Calculated properties

Task: estimate the r2SCAN meta-GGA result for Pt4Ti3 (I4/mmm, #139).
Answer: density 13.77 g/cm³, mean distance to the nearest neighbour 2.632 Å, lattice constant a 3.347 Å, lattice constant c 19.90 Å and mean distance from the Pt site to its 14 nearest neighbours 2.945 Å

Q: What does r2SCAN meta-GGA give for langasite-type Ca3Al3Si2NbO14?
A: The elastic constant C33 is 241.0 GPa, the elastic constant C44 is 52.07 GPa, the Poisson's ratio (Hill average) is 0.304, the longitudinal speed of sound in a polycrystal is 7.218 km/s, the transverse speed of sound in a polycrystal is 3.830 km/s and the elastic Debye temperature is 558.2 K.

Q: What does r2SCAN meta-GGA give for MnCs3O4 (I-42m, #121) (using the Cs3ReO4 cell parameters)?
A: The largest spin moment on one atom is 1.700 μB.

Task: estimate the EAM (force field) result for NiPt3Co2Fe6 (Amm2, #38).
Answer: bulk modulus 168 GPa

Q: What does DFT (PBEsol) give for WAlO4 (Cmmm) (-0.75% uniaxial strain along [010])?
A: The volume is 10 Å³/atom.
When unstrained WAlO4 (C2/m) is measured, the volume is 9.78 Å³/atom (diffraction).

Task: estimate the HSE06 hybrid DFT result for ZnBeGe2N4 (I-4, #82).
Answer: lattice constant a 6.151 Å, lattice constant b 8.637 Å, lattice constant c 4.350 Å, density 5.603 g/cm³ and mean distance to the nearest neighbour 1.843 Å

Q: What does DFT (PBEsol) give for HfTiCN (R3m, #160)?
A: The volume is 11 Å³/atom.

Task: estimate the r2SCAN+rVV10 result for MgCo2RhSc4 (R-3m, #166) (using the Sc4RhCo2Zn cell parameters).
Answer: computed band gap 0.0 eV

Task: estimate the MACE-MPA-0 (machine-learned potential) result for MgSr4O5 (I4/mmm, #139) (remark: without LO-TO splitting).
Answer: highest zone-center phonon 592 cm-1

Q: What does BEEF-vdW give for MgHgCdTe3 (I4mm, #107) (pressurized to 1 GPa)?
A: The volume is 29 Å³/atom.

Task: estimate the r2SCAN meta-GGA result for chalcopyrite CdSnAs2 (I-42d).
Answer: volume 28 Å³/atom

Q: What does r2SCAN+D3(BJ) give for TiZrHfTe6 (Cm, #8) (-1% [010] uniaxial strain)?
A: The lattice constant a is 15.09 Å, the lattice constant b is 3.868 Å, the lattice constant c is 9.520 Å, the density is 6.800 g/cm³, the mean distance to the nearest neighbour is 2.826 Å and the shortest distance from Zr to its first shell of neighbours is 2.870 Å.

Task: estimate the PET-OMat-S (machine-learned potential) result for HfCoGe (Pnma) (+1.5% biaxial strain in the (010) plane).
Answer: volume 15 Å³/atom

Task: estimate the WC result for In2CaI4 (C2/m, #12) (remark: doubtful).
Answer: hole mass (harmonic mean over directions) 1.576 m_e

Task: estimate the r2SCAN+rVV10 result for Ni2CuTe6 (C2/m).
Answer: formation energy -0.2 eV/atom

Q: What does DFT (PBEsol) give for GdOCl (P4/nmm) (+3% uniaxial strain along [001], other dimensions held)?
A: The magnetic moment is 2.3 μB/atom.